* SnGe4C (space group P3m1), (11-20) surface, 5.9 Å film: optB88-vdW work function 4.51 eV
* C15 YNi2: PBE N(E) within ~0.4 eV of E_F 0.715 states/eV per atom
* ordered In0.5Ga0.5Se0.5Te0.5 (space group #8), nanosheet, 2-layer: GLLB-SC theoretical band gap E_g 1.58 eV
* copper aluminium ditelluride(110) slab (space group #122), 6.4 Å thick: HSE06 theoretical band gap E_g 0.75 eV [measured: bulk CuAlTe2 (I-42d): band gap 2.06 eV]
* Föppl-structure dilithium peroxide: PBE lattice parameter a 3.158 Å, c-axis length 7.680 Å [measured: a = 3.164, c = 7.724 Å (diffraction)]
* TiMo6 (space group C2/m): PBE N(E) within ~0.2 eV of E_F 0.610 states/eV per atom
* BiSbTe3, nanosheet: SCAN electron affinity χ 4.33 eV
* GeSiN2O(001) slab (space group #4), 9.7 Å thick: PBE IP 6.44 eV
* Al2AsBi (space group #156): PBE lattice parameter a 4.281 Å, c-axis length 7.073 Å, calculated density 4.997 g/cm3, average distance from each atom to its closest neighbor 2.567 Å, minimum atomic pair distance r_min 2.499 Å
* Co3B (space group Pnma): optB86b-vdW theoretical band gap E_g 0.00 eV [measured: band gap 0 eV (a metal, no gap)]
* luzonite-type InGa3P4 (space group P-43m): PBEsol theoretical band gap E_g 1.17 eV
* LiPdGa2 (space group Fm-3m), (110) surface, 4.4 Å film: MACE-MPA-0 (machine-learned potential) surface energy per unit area 0.70 J/m^2